First-principles data

[PBEsol] CuInS2 (space group No. 62): formation energy = -0.46 eV per atom [experimental value: CuInS2 (I-42d): formation enthalpy = -221.7 kJ/mol]
[r2SCAN] CaZrO3 (space group R3c): formation energy = -3.63 eV per atom [experimental value: CaZrO3 (perovskite, Pnma): formation enthalpy = -1766.9 kJ/mol (298.15 K)]
[MS1] antiperovskite Ca3SnO (space group Pm-3m): formation energy = -1.66 eV per atom
[LDA] BaPd2GaSb (space group No. 129) (remark: doubtful: it includes the strain energy of another functional's geometry): formation energy = -0.78 eV per atom
[optB88-vdW] PdNb2S6 (space group No. 12), ultrathin sheet, 1 monolayer: formation energy = -0.93 eV per atom
[HSE06] Zr3As2 (space group No. 62) (remark: doubtful: it includes the strain energy of another functional's geometry): formation energy = -1.24 eV per atom
[r2SCAN] Y6PtZn5 (space group No. 65): formation energy = -0.57 eV per atom
[PBEsol+D3(BJ)] RbGaBiH (space group No. 156) (remark: doubtful: it includes the strain energy of another functional's geometry): formation energy = -0.25 eV per atom